* PbTe (P63/mmc): optB86b-vdW (remark: doubtful: it includes the strain energy of another functional's geometry) formation enthalpy -0.36 eV per atom [measured: PbTe (Fm-3m): formation enthalpy -70.6 kJ/mol (at 298 K)]
* AuCuIn₈ (C222, #21): GGA-PBE formation enthalpy -0.06 eV per atom
* SnPtSe₄ (C2/c, #15): GGA-PBE (remark: doubtful: it includes the strain energy of another functional's geometry) formation enthalpy -0.37 eV per atom
* Bi₂Sb₄Se₆Te₃ (C2/m, #12), 2D sheet, 1 layer: r2SCAN+D3(BJ) formation enthalpy -0.19 eV per atom